Within MACE-MPA-0 (machine-learned potential), Ti2SnHfO8 (P2, monoclinic) is found to have a min. optical phonon freq. at Γ (imag. as negative) of 109.2 1/cm. Within PET-OMAD-S (machine-learned potential), Sn6Cu5Pd (P-3m1, trigonal) is found to have an elastic stiffness constant C44 of 48.00 GPa, a Poisson's ratio νH in the Hill approximation of 0.327, a vL (polycrystal) of 3.976 km s⁻¹, a vt (polycrystal) of 2.015 km s⁻¹ and a θD from the mean sound velocity of 254.3 K. Within MACE-MPA-0 (machine-learned potential), ZnCd2MgO4 (Pm, monoclinic) is found to have a Voigt–Reuss–Hill shear modulus of 27.99 GPa and an aggregate Young's modulus Y (VRH) of 76.59 GPa. SrEuCuO4 (I4mm) was studied in r²SCAN, where its enthalpy of formation equals -2.23 eV per atom. Cu2O (Pn-3m, cubic) (under uniaxial strain of +3% in the [110] direction) was studied in GGA-PBEsol, where its total energy per atom referenced to zero strain equals 0.361 meV/atom. Within MACE-MPA-0+D3(BJ) (machine-learned potential), ScY2LaO6 (Cm, monoclinic) is found to have a min. optical phonon freq. at Γ (imag. as negative) of -34.76 1/cm. ZrCl4 (P2/c, monoclinic) was studied in GGA-PBE (remark: doubtful), where its CBM effective mass equals 3.17 m0. A sheet of WS2 was studied in revPBE, where its min. optical phonon freq. at Γ (imag. as negative) equals 281.9 1/cm. Within GGA-PBEsol, FeCoB (Ima2, orthorhombic) ((001) biaxial strain, ε = -1.6%) is found to have an electronic DOS in a window of about ±0.2 eV centered on the Fermi energy of 0.756 states/eV per atom, a spin polarisation of the electronic states near the Fermi level of -23.70 %, a maximum local spin moment of 1.883 μB and a mean in-plane normal stress in the tension-positive convention of -7.596 GPa. Within PBEsol+D3(BJ), SbGa2P3 (Imm2) (at 8 GPa) is found to have an electronic DOS in a window of about ±0.2 eV centered on the Fermi energy of 0.372 states/eV per atom. BiNaS2 (R-3m, rhombohedral) was studied in HSE06+D3(BJ), where its calculated band gap Eg equals 2.14 eV. Experiment gives BiNaS2 (alloy, Fm-3m) a band gap of 1.4 eV (nanostructure, optical absorption). Al5Fe12Dy2 (R3m, rhombohedral) was studied in GGA-PBE, where its lattice constant a equals 8.537 Å and its cell parameter along the c axis equals 12.54 Å.